Computed values

Experiment gives Ag (Fm-3m) a C44 of 45.5 GPa (cubic, single crystal, 298 K, adiabatic). According to BEEF-vdW, Ag has an elastic stiffness constant C33 of 91.0 GPa, an elastic stiffness constant C44 of 36.1 GPa and an elastic stiffness constant C66 of 36.1 GPa. Experiment gives Ag2MoO4 (Fd-3m) a formation enthalpy of -838.2 kJ/mol (powder, 298.15 K, solution calorimetry). According to r2SCANh, cubic Ag2MoO4 in Fd-3m, no. 227 has a formation energy of -1.30 eV per atom.